Computed values

Within PBE+D3(BJ), WMoS2Se2 (P-6m2, No. 187) (-1.5% (0001) biaxial strain) is found to have a static dielectric constant of 13.3.
Within r²SCAN, HgInGaTe4 (I-4) (+0.75% biaxial strain in the (001) plane) is found to have a lowest optical phonon at the zone centre (negative if imaginary) of 38.97 cm⁻¹.
Within GGA-PBEsol, GaAlO3 (R3m, No. 160) is found to have an electron effective mass of 0.29 m_e.
Hf6CN5 (C2/m, No. 12) was studied in PET-OMAD-S (machine-learned potential), where its volume equals 11.5 Å³/atom.
Within r²SCAN, W3C (tritungsten carbide) (Pnma, No. 62) is found to have a density of states within about 0.4 eV of the Fermi level of 0.395 states/eV per atom.
Ta2NbMo2C5 (I4/mmm) (-2% biaxial strain in the (001) plane) was studied in PET-OMat-S (machine-learned potential), where its volume equals 10.6 Å³/atom.
In experiments on unstrained CsPbF3 (Pm-3m), the density is 6 g/cm³. cubic perovskite cesium lead fluoride (-1% (001) biaxial strain) was studied in GGA-PBE, where its density equals 5.706 g/cm³, its mean distance to the nearest neighbour equals 2.631 Å, its shortest distance from F to its first shell of neighbours equals 2.423 Å, its longest distance from F to its first shell of neighbours equals 2.460 Å and its strain normal to the (001) plane equals 0.499 %.
AgCu2Ge (Pm, No. 6) (uniaxial [010] strain of -3%) was studied in GGA-PBE, where its volume equals 14.7 Å³/atom.
Within PBEsol0, CdZn5Te6 (P3m1, No. 156) is found to have a calculated smallest direct gap of 2.642 eV.
In experiments on unstrained InAs (F-43m), the volume is 27.79 Å³/atom (diffraction). Within SevenNet-l3i5 (machine-learned potential), rock-salt indium arsenide (+1.6% (111) biaxial strain) is found to have a volume of 24.2 Å³/atom.
Within GGA-PBE, CoNi4Si10 (I4/mmm) (-2% biaxial strain in the (001) plane) is found to have a calculated band gap of 0.00 eV.
Within GGA-PBEsol, Ga2PAs (P3m1, No. 156) is found to have a shear modulus (Hill average) of 47.17 GPa, a Young's modulus (Hill average) of 117.3 GPa, an elastic constant C11 of 145.6 GPa, an elastic constant C12 of 48.72 GPa and an elastic constant C13 of 32.16 GPa.
Within mBJ, SnSi3 (P3, No. 143) (in the unit cell of GeSi3) is found to have an electron effective mass of 0.29 m_e.
Within WC, CdSc2S4 (I-4, No. 82) is found to have an elastic constant C33 of 35.65 GPa, an elastic constant C44 of 13.55 GPa, a Poisson's ratio (Hill average) of 0.343, a longitudinal speed of sound in a polycrystal of 3.467 km/s, a transverse speed of sound in a polycrystal of 1.696 km/s and an elastic Debye temperature of 193.0 K.
Within LDA, PtPdTe4 (P2_1/c, No. 14) (uniaxial ε_[001] = +2.4%, ε_⊥ = 0) is found to have an energy relative to the unstrained cell of 5.936 meV/atom and a uniaxial stress, positive in tension of 3.211 GPa.
AgCu2Sn (Amm2, No. 38) (+1.5% (100) biaxial strain) was studied in GGA-PBEsol, where its lattice constant a equals 4.296 Å, its lattice constant b equals 5.745 Å, its lattice constant c equals 10.10 Å, its density equals 9.425 g/cm³, its mean distance to the nearest neighbour equals 2.674 Å and its shortest distance from Cu to its first shell of neighbours equals 2.611 Å.
Within PBE+D3, CsKF2 (P4/mmm, No. 123) is found to have a volume of 24.2 Å³/atom.
Within PBE+D3(BJ), a freestanding sheet of Ga4Se3S is found to have an electron effective mass of 0.19 m_e.
Within GGA-PBEsol, Nb2Se5 (I4/mmm, No. 139) is found to have a formation energy of -0.20 eV/atom.
Within GGA-PBEsol, Fe3Co2Cu7 (P-4m2) (on the lattice of Fe3Co2Ni7) is found to have a mean distance to the nearest neighbour of 2.432 Å and a mean distance from the Cu site to its 12 nearest neighbours of 2.468 Å.
Within GGA-PBE, Sr2TiSnO6 (Fm-3m, No. 225) (+2% (001) biaxial strain) (remark: doubtful) is found to have an electron effective mass of 3.20 m_e.
hcp copper (+1.2% (11-20) biaxial strain) was studied in GGA-PBE (remark: without LO-TO splitting), where its highest zone-center phonon equals 240 cm-1.
In the lab, unstrained BP (zinc blende, F-43m) shows a highest zone-centre phonon of 794 cm⁻¹ (300 K, Raman scattering). wurtzite boron phosphide (P6_3mc, No. 186) (uniaxial [11-20] strain of +1.5%) was studied in GGA-PBE (remark: without LO-TO splitting), where its highest zone-center phonon equals 791 cm-1.
Measurements on unstrained Li2CoCl4 (Cmmm) find an ordered moment of 2.1 μB (for Co, 1.5 K, zero-field neutron powder diffraction). Li2CoCl4 (Cmmm, No. 65) (-3% (001) biaxial strain) was studied in GGA-PBEsol, where its largest spin moment on one atom equals 2.440 μB.
Within PET-OMat-S (machine-learned potential), W7Nb (C2/m) is found to have a volume of 16.4 Å³/atom.
Within GGA-PBEsol, CuRu3 (R-3m, No. 166) (in the unit cell of CuAl3) is found to have a mean distance to the nearest neighbour of 2.689 Å and a mean distance from the Ru site to its 12 nearest neighbours of 2.751 Å.
When unstrained FeAsS (P21/c) is measured, the volume is 14.62 Å³/atom (diffraction). Within GGA-PBE, FeAsS (iron arsenic sulfide) (P2_1/c, No. 14) (-3% (100) biaxial strain) (remark: doubtful) is found to have a volume of 13.8 Å³/atom.
MnP-type palladium monogermanide (Pnma, No. 62) was studied in r²SCAN, where its density of states within about 0.2 eV of the Fermi level equals 0.266 states/eV per atom.
Within GLLB-SC, a freestanding sheet of GeBiSbTe4 is found to have a calculated band gap of 1.47 eV.
Within GGA-PBEsol, Fe2IrNi2 (R-3m, No. 166) (remark: not the ground state) is found to have a density of 12.02 g/cm³, a mean distance to the nearest neighbour of 2.474 Å, a lattice constant a of 2.569 Å, a lattice constant c of 30.55 Å and a mean distance from the Ir site to its 12 nearest neighbours of 2.588 Å.
TiCrCo2Sb2 (R3m) (+0.5% uniaxial strain along [11-20]) was studied in GGA-PBEsol, where its magnetic moment equals 0.33 μB/atom.
BaCuSnO4 (I4mm, No. 107) (at 8 GPa) was studied in GGA-PBEsol (remark: doubtful), where its density of states within about 0.2 eV of the Fermi level equals 0.140 states/eV per atom.